At the HSE level, the (11-20) surface of CoCuSn2 in P-6m2 (10.0 Å film) (remark: doubtful: it includes the strain energy of another functional's geometry) shows a surface energy of 0.3 J/m².

According to BEEF-vdW, ZrRuNiIn in F-43m has a density of states within about 0.2 eV of the Fermi level of 0.752 states/eV per atom and a mean Fermi velocity of 3.593 10⁵ m/s.

According to SOGGA, Re substituting for Al in V3Al in Pm-3n (1 in 8) (remark: doubtful: it includes the strain energy of another functional's geometry) has a substitution energy of -0.8 eV.

According to HSE12s, a Sc-for-Ti substitution (site 4 of 5) in Ti$_{5}$Nb$_{3}$C$_{8}$ in R3m (6.67% Sc) has a density of states within about 0.4 eV of the Fermi level of 0.193 states/eV per atom.

At the Stillinger-Weber (force field) level, Hg$_{2}$CdZn$_{3}$S$_{6}$ in P1 shows a volume of 22 Å³ per atom.

According to GGA-PBEsol, Cu$_{2}$Co$_{3}$Ru$_{3}$ in Pmm2 has a density of states within about 0.4 eV of the Fermi level of 1.306 states/eV per atom, a spin polarisation near the Fermi level of -16.43 % and a largest spin moment on one atom of 1.432 μB.

At the r²SCAN level, a (100)-oriented PdCo$_{3}$Fe$_{4}$ surface in I4/mmm (5.8 Å film) shows a calculated band gap of 0.0 eV.

At the HSE level, a P-for-Te substitution (next to 3 As and 3 Sn) in Sn$_{2}$As$_{2}$Te$_{5}$ in P$\bar{3}$m1 (1 in 20) shows a calculated widest gap near the Fermi level of 0.301 eV and a calculated gap between filled and empty levels of 0.000 eV.

At the r²SCAN level, stannite-type CuMn2InSe4 in I-42m shows a lattice constant a of 5.815 Å and a lattice constant c of 11.68 Å. As measured, CuMn2InSe4 (I-42m) has a = 5.811, c = 11.574 Å (powder X-ray diffraction).

At the MS1 level, a (100)-oriented CuBaSe$_{2}$ surface in P4/nmm (9.1 Å film) (remark: doubtful) shows a density of states within about 0.2 eV of the Fermi level of 0.422 states/eV per atom.

At the DFT-LDA level, a (110)-oriented SnCu$_{2}$LaSb surface in P4/nmm (8.8 Å film) shows a density of states within about 0.2 eV of the Fermi level of 0.418 states/eV per atom.

According to r²SCAN, a (11$\bar{2}$0)-oriented Al$_{2}$Ga$_{2}$BAs$_{5}$ surface in R3m (3.9 Å film) has a surface energy of 0.5 J/m².

According to GGA-PBEsol, Pt$_{5}$Cr in P4/mmm has a volume of 14 Å³ per atom.

According to HSE, WCoYNaO$_{6}$ in P2$_{1}$ has a calculated widest gap near the Fermi level of 3.323 eV, a calculated gap between filled and empty levels of 3.323 eV and a largest spin moment on one atom of 2.688 μB.

According to HSE, the (001) surface of PdNi4Cu4 in I4/mmm (7.1 Å film) has a work function of 4.2 eV.

At the HSE level, a (010)-oriented Ni$_{2}$Pt surface in C2/m (3.7 Å film) (remark: doubtful: the run may have ended in a false, metastable or unconverged electronic or spin state) shows a density of states within about 0.2 eV of the Fermi level of 0.367 states/eV per atom, a spin polarisation near the Fermi level of -29.65 % and a largest spin moment on one atom of 1.447 μB.